## AlAu₄ in I4/m
HISS results
density of states within about 0.4 eV of the Fermi level: 0.236 states/eV per atom

## Al₃Cd₃SbAs₂Se₃ in Cm
DFT-r2SCAN results
formation energy: -0.64 eV per atom

## Al₃PAsSb in P3m1
DFT-PBEsol results
volume: 24.0 Å³ per atom

## Ga₂ZnMgBa in F222
DFT-HSE06 results
calculated band gap: 0.00 eV

## wurtzite gallium mononitride in P6₃mc, under +4.5% shear between [0001] and [1-100]
DFT-r2SCAN results
lowest optical phonon at the zone centre (negative if imaginary): 136.8 cm⁻¹
mean lattice thermal conductivity at 300 K: 224.9 W/(m K)
lattice thermal conductivity across the c axis at 300 K: 229.1 W/(m K)
lattice thermal conductivity along the c axis at 300 K: 216.6 W/(m K)
mean lattice thermal conductivity at 300 K with a single isotope of each element: 312.4 W/(m K)
measured: GaN (P63mc): thermal conductivity = 2 W/(cm K) (single crystal, 1e+18 carriers per cm³, in the basal plane, 298 K, n-type, laser flash); unstrained GaN (P63mc): thermal conductivity = 220 W/(m K), thermal conductivity = 200 W/(m K) (along c)

## TiZrHf₂N₂ in Amm2
DFT-HSE06 results
density of states within about 0.2 eV of the Fermi level: 0.355 states/eV per atom

## Ta2HfSiC4 in P3m1
DFT-PBEsol results
bulk modulus: 200 GPa

## AlScN₂ in R3m, ε_biax = +1% in the (0001) plane
DFT-PBEsol results
lowest optical phonon at the zone centre (negative if imaginary): 167.3 cm⁻¹
mean lattice thermal conductivity at 300 K: 69.01 W/(m K)
lattice thermal conductivity across the c axis at 300 K: 79.87 W/(m K)
lattice thermal conductivity along the c axis at 300 K: 47.30 W/(m K)
mean lattice thermal conductivity at 300 K with a single isotope of each element: 69.06 W/(m K)

## Al₂TeSe₄ in I4/m, uniaxial [110] strain of -1%
SOGGA results
static dielectric constant: 17.5

## InPt₂Ti₂Sb in I-42d
PET-OMat-S (machine-learned potential) results
elastic constant C44: 60.26 GPa
Poisson's ratio (Hill average): 0.324
longitudinal speed of sound in a polycrystal: 4.470 km/s
transverse speed of sound in a polycrystal: 2.280 km/s
elastic Debye temperature: 279.5 K

## In₂TiY₂ in Immm, using the Y₂ScIn₂ cell parameters
DFT-HSE06 results
magnetic moment: 0.43 μB per atom

## In4AlPSb4 in R3m
PET-OMat-S (machine-learned potential) results
formation energy: -0.11 eV per atom

## foordite tin niobate, ε_biax = -3% in the (001) plane
DFT-PBEsol results
energy relative to the unstrained cell: 16.28 meV/atom
mean in-plane stress, positive in tension: -6.965 GPa

## WBa₂O₅ in Pnma, uniaxial [001] strain of +1%
DFT-PBEsol results
calculated band gap: 2.85 eV
measured: unstrained WBa2O5 (Pnma): band gap = 3.9 eV (powder, UV-vis diffuse reflectance)

## SnZnLi₂SeTe₃ in Cm
DFT-r2SCAN results
mean distance from the Li site to its 4 nearest neighbours: 2.684 Å

## Al₃As₂Sb in Pmn2₁
PET-MAD-S 1.6 (machine-learned potential) results
bulk modulus: 61 GPa